Computed values

* 6H-LiBa3Ir2O9: r²SCAN volume 13.8 Å³ per atom [experiment: volume 13.80 Å³/atom (diffraction)]
* ScZrMnNi3 [R3m]: r²SCAN calculated band gap 0.00 eV
* Pb5Te4Se [R-3m]: vdW-DF-cx net magnetic moment 0.00 μB per atom
* La2FeO5 [P21/c]: HSE06 volume 15.2 Å³ per atom
* Hf2ZrN [Cmmm], neutral N vacancy defect (VN), N-rich: r²SCAN formation energy 4.46 eV
* inverse Heusler Mn2CoSi [F-43m], (110) surface, slab: large: RPBE adsorption energy of C by RPBE 1.58 eV, adsorption energy of O by RPBE -0.74 eV, adsorption energy of C less that of O by RPBE 2.324 eV
* SrMgNi2 [Pmma]: RPA on RPBE's orbitals, for r2SCAN's lowest face surface energy by the RPA 0.56 J/m²
* ZnGaSbTe [R3m]: r2SCAN+rVV10 volume 28.3 Å³ per atom
* SrNi3B [Imma]: r²SCAN calculated band gap 0.00 eV
* Sr3Ga3Ge2NbO14 [P321]: an estimate of Ce³⁺'s light (r2SCAN+U ΔSCF and a learned potential's force constants, scaled to measurement) estimated energy of Ce³⁺'s 5d-4f emission 3.19 eV
* Pt7InSi2 [I4/mmm], (001) facet: r²SCAN (remark: on the Pt side of (001), with the saddle 0.87 eV below the gas) barrier to splitting gaseous H2S in r2SCAN 0.00 eV
* CrB-type LaGa [Cmcm], non-spin-polarized: r²SCAN volume 28.1 Å³ per atom
* TlAs [P-1]: r2SCAN+rVV10 density 8.51 g/cm³, cohesive energy 2.71 eV/atom, states at Fermi level 0.315 per eV per atom
* CaSn2O4 [Imma]: r²SCAN shear modulus 19 GPa, Young's modulus 53 GPa
* tetragonal MoO2: r2SCAN+U shear modulus 99 GPa, Young's modulus 263 GPa
* CaB2C6 [Cmmm]: r²SCAN bulk modulus 138 GPa
* Sr7CaRu8F48 [P-1]: r²SCAN density 4.84 g/cm³, energy above competing phases 8 meV/atom, cohesive energy 4.54 eV/atom
* ZrTi2Ge [Cmcm], (010) facet: r²SCAN surface energy 1.75 J/m²
* Rb3Sb2Cl9 [Pnma]: r2SCAN+rVV10 net magnetic moment 0.00 μB per atom
* cubic CaTa2O6: r2SCAN+rVV10 calculated band gap 3.01 eV [experiment: CaTa2O6 (phase not stated): band gap 4.0 eV]
* Ac2RuO6 [P21/c], neutral O vacancy: r²SCAN change of the net moment by a vacancy 2 μB
* MgHgCd2S4 [I-42m]: r2SCAN+rVV10 volume 24.5 Å³ per atom
* Mg3Pt2Ga [Fd-3m]: r²SCAN volume 17.3 Å³ per atom
* Hf3Co2Au3 [P-62m]: r²SCAN shear modulus 73 GPa, Young's modulus 191 GPa